r2SCAN+rVV10 gives Ba2P6O17 (P21) a volume of 13.8 Å³ per atom.
r2SCAN meta-GGA gives ZnIrF6 (zinc iridium fluoride) (R-3) a volume of 12.4 Å³ per atom.
HSE06 hybrid DFT predicts that Ag2ZnSiTe2S2 (C2) has a volume of 25.2 Å³ per atom.
HSE06 hybrid DFT predicts that RbCuHfSe3 (rubidium copper hafnium selenide) (P21/m) has a volume of 26.6 Å³ per atom.
r2SCAN meta-GGA gives Ce2Pt8P (cerium platinum phosphide) (Amm2) a volume of 18.4 Å³ per atom.
r2SCAN meta-GGA gives La2Al2Ge3 (lanthanum aluminum germanide) (C2/m) a volume of 23.9 Å³ per atom.
HSE06 hybrid DFT gives Ga2AsP (P-4m2) a volume of 21.6 Å³ per atom.
r2SCAN meta-GGA predicts that LiNb2O5 (lithium niobium oxide) (Cmcm) has a volume of 12.5 Å³ per atom.
HSE06 hybrid DFT gives SrNb6O16 (strontium niobium oxide) (Amm2) a volume of 12.8 Å³ per atom.
r2SCANh gives calciotantite (CaTa4O11) a volume of 12.8 Å³ per atom. In the lab, it shows a volume of 12.84 Å³/atom (diffraction).
r2SCAN+U+rVV10 predicts that HoCrTeO6 (P-31c) has a volume of 12.0 Å³ per atom.
r2SCAN meta-GGA gives La3Te4 (lanthanum telluride) (I-43d) a volume of 32.7 Å³ per atom. Experiment gives it a volume of 31.88 Å³/atom (diffraction).
r2SCAN+rVV10 predicts that ordered Hf0.75Ti0.25O2 (I-42m) has a volume of 10.8 Å³ per atom.
r2SCAN meta-GGA gives intermetallic Zr6CoAl2 (P-62m) a volume of 20.2 Å³ per atom.
r2SCAN meta-GGA gives LaSbO4 (P21/c) a volume of 13.8 Å³ per atom.
r2SCAN+rVV10 gives Cs2AgBiBr6 double perovskite a volume of 35.5 Å³ per atom.
r2SCAN meta-GGA gives ScVP (scandium vanadium phosphide) (Pnma) a volume of 15.2 Å³ per atom.
r2SCAN meta-GGA gives KBiO2 (potassium bismuth oxide) (C2/c) a volume of 19.1 Å³ per atom. When it is measured, the volume is 18.92 Å³/atom (diffraction).
HSE06 hybrid DFT predicts that BaSr2(PO4)2 (R-3m) has a volume of 13.4 Å³ per atom.
r2SCAN+rVV10 gives Ba4Ga4SnSe12 (barium gallium tin selenide) (P-421c) a volume of 28.8 Å³ per atom. When it is measured, the volume is 28.69 Å³/atom (153 K, diffraction).
r2SCAN+rVV10 predicts that ScZr2Te4 (scandium zirconium telluride) (C2/m) has a volume of 27.5 Å³ per atom.
r2SCAN meta-GGA gives AgAlSnSe4 (silver aluminum tin selenide) (I-4) a volume of 27.4 Å³ per atom.
r2SCAN+rVV10 predicts that Au3Ta7O19 (gold tantalum oxide) (P63/m) has a volume of 12.0 Å³ per atom.
r2SCAN+rVV10 gives Cs2Bi8Se13 (cesium bismuth selenide) (P21/m) a volume of 31.1 Å³ per atom. In experiments on Cs2Bi8Se13 (P21/m), the volume is 30.72 Å³/atom (diffraction).
r2SCAN+U predicts that LiNiVO4 (lithium nickel vanadium oxide) (Imma) has a volume of 9.8 Å³ per atom.
r2SCAN+U gives beta-VO(SO4) (Pnma) a volume of 11.8 Å³ per atom. In the lab, it shows a volume of 11.72 Å³/atom (diffraction).
vdW-DF-cx gives intermetallic Tb2MgNi2 (P4/mbm) a volume of 19.5 Å³ per atom.
HSE06 hybrid DFT gives N-Nb2O5 (C2/m) a volume of 14.0 Å³ per atom. In the lab, Nb2O5 (C2/c) shows a volume of 11.91 Å³/atom (diffraction).
r2SCAN meta-GGA predicts that delafossite YCuO2 (R-3m) has a volume of 15.3 Å³ per atom.
r2SCAN meta-GGA gives CdSnAsP (I212121) a volume of 26.9 Å³ per atom.
r2SCAN meta-GGA gives Dy5Ru2Bi (I4/mcm) a volume of 25.4 Å³ per atom.
r2SCAN+rVV10 gives LaSbS3 (P21/c) a volume of 25.7 Å³ per atom.